Computed values

## monoclinic AlIn₅As₆ (010) surface in Cm, monoclinic, film 12.7 angstroms in thickness
PBEsol results
theoretical smallest direct gap: 0.739 eV

## orthorhombic TiO₂ (010) surface in Pnma, orthorhombic, film 7.5 angstroms in thickness
PBE results
theoretical smallest direct gap: 3.273 eV
observed: bulk TiO2 (anatase, I41/amd): smallest direct gap = 3.5 eV

## B3 AlSb (110) surface, film 13.1 angstroms in thickness
PBE+D4 results
theoretical smallest direct gap: 1.269 eV
observed: bulk AlSb (zincblende, F-43m): smallest direct gap = 2.39 eV (at zone centre, extrapolated to 0 K)

## rock-salt LiH (110) surface, film 9.9 angstroms in thickness
PBEsol results
theoretical smallest direct gap: 2.694 eV

## tetragonal Li₄NH in I4₁/a, tetragonal
HSE06@PBE results
theoretical smallest direct gap: 3.537 eV

## Sc2GaN3 in I4/mmm, (001) surface, 19.7 Å film
PBEsol results
theoretical smallest direct gap: 0.199 eV

## zinc-blende GaP (110) surface, film 5.8 angstroms in thickness
HSE06@PBE results
theoretical smallest direct gap: 1.608 eV
observed: bulk GaP (F-43m): smallest direct gap = 2.76 eV (300 K)

## tetragonal Ba₂HfO₄ in I4/mmm, tetragonal
PBEsol results
theoretical smallest direct gap: 3.549 eV

## monoclinic AgBP₂S₆ in C2, monoclinic, two-dimensional (2D) nanosheet, 2-layer slab
r2SCAN+rVV10 results
theoretical smallest direct gap: 1.432 eV

## chalcopyrite CdSiAs₂ (110) surface, film 8.5 angstroms in thickness
HSE06@PBE results
theoretical smallest direct gap: 1.476 eV
observed: bulk CdSiAs2 (chalcopyrite, I-42d): band gap = 1.55 eV

## B1 AgBr (001) surface, film 14.6 angstroms in thickness
HSE06@PBE results
theoretical smallest direct gap: 3.479 eV
observed: bulk AgBr (phase not stated): smallest direct gap = 4.44 eV (4.2 K, exciton peak plus binding energy, optical absorption)

## monoclinic Hf₂SnS₃Se₃ in Cm, monoclinic
LAK results
theoretical smallest direct gap: 1.427 eV

## cubic Cu₂O (111) surface in Pn3̄m, cubic, film 9.8 angstroms in thickness
PBEsol results
theoretical smallest direct gap: 0.580 eV
observed: bulk Cu2O (cuprite, Pn-3m): band gap = 2.1 eV

## trigonal GaAl₂N₃ (112̄0) surface in P3̄m1, trigonal, film 8.7 angstroms in thickness
LDA results
theoretical smallest direct gap: 0.598 eV
observed: GaAl2N3 (alloy, P63mc): band gap = 4.87 eV (film, optical transmittance and reflectance)

## YCN in C2/m, (010) surface, 3.7 Å film
HSE06 results
theoretical smallest direct gap: 0.864 eV

## rhombohedral ordered MgS₀.₈Se₀.₂ (112̄0) surface in R3m, rhombohedral, film 6.0 angstroms in thickness
r²SCAN results
theoretical smallest direct gap: 3.524 eV

## TlSe-type TlInS2 in I4/mcm, (100) surface, 3.9 Å film
HSE06@PBE results
theoretical smallest direct gap: 2.133 eV
observed: bulk TlInS2 (monoclinic layered, C2/c): smallest direct gap = 2.28 eV (300 K, optical measurements)

## YIn2N3 in Immm
rev-vdW-DF2 results
theoretical smallest direct gap: 0.433 eV

## Rb3Bi in P63/mmc, (0001) surface, 17.4 Å film
r²SCAN results
theoretical smallest direct gap: 0.403 eV

## LiPbOI in C2/m
HSE06@PBE results
theoretical smallest direct gap: 3.332 eV

## Y2ScGaN4 in Cm, (010) surface, 8.1 Å film
PBEsol results
theoretical smallest direct gap: 0.655 eV

## orthorhombic InI (001) surface in Cmcm, orthorhombic, film 11.7 angstroms in thickness
HSE06@PBE results
theoretical smallest direct gap: 2.323 eV

## CsI, thin (001)-oriented layer, around 8 angstroms thick, outermost cesium swapped out for thallium
PBE results
theoretical smallest direct gap: 3.008 eV

## monoclinic MgZn₂S₃ in Cc, monoclinic
LDA results
theoretical smallest direct gap: 2.491 eV